* AlGa₅Mo₁₂Ta₆B₂₄ (P-62m): DFT-r2SCAN shear modulus 157.9 GPa, Young's modulus 390 GPa
* Ag₂LiCl₃ (P-3m1): DFT-r2SCAN shear modulus 11 GPa, Young's modulus 30 GPa
* Zr5Al2C3 (R-3m): DFT-r2SCAN shear modulus 107 GPa, Young's modulus 256 GPa
* Fe₂O₃ (I4₁/amd): r²SCAN+U shear modulus 67 GPa, Young's modulus 174 GPa; vs observed: Fe2O3 (R-3c): Young's modulus 228 GPa (298 K); Fe2O3 (hematite, R-3c): shear modulus 92.8 GPa (298 K)
* Co₂Fe₃ (R-3m): DFT-r2SCAN shear modulus 108 GPa, Young's modulus 272 GPa
* CdMn (Pm-3m): DFT-r2SCAN shear modulus 29 GPa, Young's modulus 79 GPa
* CoRhSi (Cmcm): DFT-r2SCAN shear modulus 86 GPa, Young's modulus 228 GPa
* KCuVF7 (C2/c): r²SCAN+U shear modulus 17 GPa, Young's modulus 45 GPa
* BaSrHfFePN2H (P4/nmm): DFT-r2SCAN shear modulus 42 GPa, Young's modulus 105 GPa
* CrZnO₃ (P-1): r²SCAN+U shear modulus 65 GPa, Young's modulus 173 GPa
* Y₂Gd₃CaKO₅Cl₆ (P31m): DFT-r2SCAN shear modulus 16 GPa, Young's modulus 41 GPa
* epsilon-Cu3Sn (Pmmn): DFT-r2SCAN shear modulus 45 GPa, Young's modulus 121 GPa; vs observed: shear modulus 46.7 GPa (ultrasonic pulse-echo), Young's modulus 108.3 GPa (293 K, static compression test)